First-principles data

Compound, Space group, System, Theory, Remark, VBM depth below vacuum [eV], measured
BiSb3Se2Te4, -, sheet, PBE, -, 5.1, -
Mg1 Te1(001) surface, "Fm-3m, cubic", film thickness 11.9 Å, HSEsol, -, 5.5, -
ilmenite-type ZnTiO3(0001) surface, "R-3, rhombohedral", film thickness 18.4 Å, PBEsol, -, 6.4, -
ordered Sn0.5Ge0.5S, "Pmc2_1, orthorhombic", "ultrathin sheet, 1L", LDA, doubtful, 4.5, -
S2 W1, "P6_3/mmc, hexagonal", "ultrathin sheet, N = 2 layers", LDA, -, 5.5, "S2 W1 (R3m): ionisation energy = 5.74 eV (film, 1 layer)"
Ca2 F6 Sr1(10-10) surface, "P-3m1, trigonal", film thickness 13.6 Å, HSE06@PBE, -, 8.9, -
Ga1 P1, -, "(110)-oriented film, approximately 10 Å thick", PBEsol, -, 5.3, -
tetragonal GeO2(101) surface, -, film thickness 7.2 Å, HSE06@PBE, -, 8.8, -